Calculated properties

[OFR2] AgNi2VS4 (space group P-42m), +2.4% uniaxial strain along [110], other dimensions held: net spin moment = 0.24 μ_B/atom
[GGA-PBEsol] Cs2NiPdCoS4 (space group C2/m): net spin moment = 0.11 μ_B/atom
[vdW-DF2] AlB2-type B2Cr, +0.75% biaxial strain parallel to (11-20): net spin moment = 0.56 μ_B/atom
[LAK] Ba2FeO6Ta (space group Fm-3m) (remark: not the ground state): net spin moment = 0.50 μ_B/atom
[LDA] CoNiPt4 (space group P4/mmm), +2.25% [100] uniaxial strain: net spin moment = 0.60 μ_B/atom
[r2SCAN-L] F6SrV (space group R-3m), at the lattice parameters of BaVF6: net spin moment = 0.12 μ_B/atom
[BEEF-vdW] C2N2NiS2 (space group C2/m): net spin moment = 0.29 μ_B/atom
[GGA-PBEsol] Al4CuPd3Zr4 (space group P2/m): net spin moment = 0.13 μ_B/atom
[r²SCAN] MnPb2 (space group I4/mcm), sheared by +1.5% between the [110] and [001] axes: net spin moment = 0.00 μ_B/atom
[LDA] Heusler Co2FeGe: net spin moment = 1.22 μ_B/atom; vs experiment: saturation moment per atom 1.498 μB (polycrystal, saturation magnetization)
[r²SCAN] AsCaMoO6 (space group P312): net spin moment = 0.11 μ_B/atom
[MS-PBEl] F6NiSn (space group R-3): net spin moment = 0.25 μ_B/atom